LiZrNbAg [Pmm2], -1% biaxial strain in the (100) plane / WC / electronic density of states near the Fermi level (within about 0.2 eV) 0.928 states/eV per atom
Janus SSeSn [P3m1] / PET-OMat-S+D3(BJ) (machine-learned potential) / V/N 24 A^3/atom
monoclinic Ge$_5$SiTaW$_2$ [Cm] / PBEsol / E$_f$ -0.2 eV/atom
In2Cu [Fm-3m], +1.6% uniaxial strain along [001] / LDA / lowest ω$_{opt}$(Γ) (< 0 if imaginary) 117.5 cm⁻¹
tetragonal Mg$_2$O$_3$Zn [I4/mmm], under biaxial strain of +0.75% in the (001) plane / PBEsol / V/N 10 A^3/atom
AlB2-type B$_2$Y / r2SCAN / θ$_D$^el 795.4 K
rhombohedral Ni$_3$PtSi$_8$ [R$\bar{3}$m] / LAK / electronic density of states near the Fermi level (within about 0.4 eV) 0.264 states/eV per atom
tetragonal Co$_2$FeIn [P4/mmm], using the Co$_2$FeAl cell parameters / PBE (remark: doubtful) / electronic density of states near the Fermi level (within about 0.2 eV) 0.351 states/eV per atom / spin polarization near the Fermi level 10.00 %
orthorhombic HfO$_8$Ti$_2$Zr [Pmm2], [001]–[010] shear strain: +3% / PBE / average electron effective mass 0.73 m₀
trigonal Ce$_2$LuO$_6$Y [P3m1] / PBE / magnetization M 0.2 Bohr magnetons per atom
trigonal ordered Al$_{0.5}$Ga$_{0.5}$N [P3m1] / LDA / hole effective mass (harmonic mean over directions) 0.657 m₀
B11 AgZr / optB88-vdW / electronic density of states near the Fermi level (within about 0.2 eV) 0.559 states/eV per atom / average Fermi velocity 5.028 10⁵ m/s
trigonal Se [P3$_1$21] / r2SCAN (remark: doubtful: it relaxed to a cell whose proportions differ from the given one's by over 8%) / V/N 29 A^3/atom [lab value: volume = 27.10 Å³/atom (diffraction)]
rhombohedral CSi$_{13}$ [R3] / PET-OMAD-S (machine-learned potential) / c$_{44}$ 53.51 GPa / VRH Poisson's ratio 0.247 / Vickers hardness (empirical model) 9.038 GPa / longitudinal sound velocity v$_l$ (polycrystalline) 8.514 km/s / transverse elastic wave velocity in the polycrystal 4.935 km/s / θ$_D$^el 619.9 K
Co2Ni [P4/nmm] / PBEsol / V/N 10 A^3/atom
orthorhombic ordered Ge$_{1.5}$Si$_{1.5}$N$_4$ [Imm2] / LDA / maximum distance from Ge to its first-shell neighbors 1.983 Å
rutile ZnF2 [P42/mnm] / optB88-vdW / average electron effective mass 0.43 m₀
tetragonal ordered MnS$_{0.5}$Se$_{0.5}$ [P4mm], under biaxial strain of +1.5% in the (001) plane / LDA / magnetization M 0.0 Bohr magnetons per atom
tetragonal Ba$_2$O$_6$TiZr [P4/mmm] / r2SCAN+D3(BJ)-ATM / V/N 14 A^3/atom
orthorhombic BiCrO$_5$Sr$_2$ [Ima2] / r2SCAN / magnetization M 0.3 Bohr magnetons per atom
orthorhombic Al$_2$CoLa [Cmmm] / PBE / V/N 20 A^3/atom
NbZr3O8 [I4/mmm], at 3 GPa / r2SCAN / V/N 11 A^3/atom
orthorhombic ordered Ge$_{0.7}$Si$_{0.3}$ [Imm2] / SevenNet-l3i5 (machine-learned potential) / lowest ω$_{opt}$(Γ) (< 0 if imaginary) 70.89 cm⁻¹
rhombohedral O$_3$ScY [R32] / LDA (remark: doubtful: it includes the strain energy of another functional's geometry) / E$_f$ -3.9 eV/atom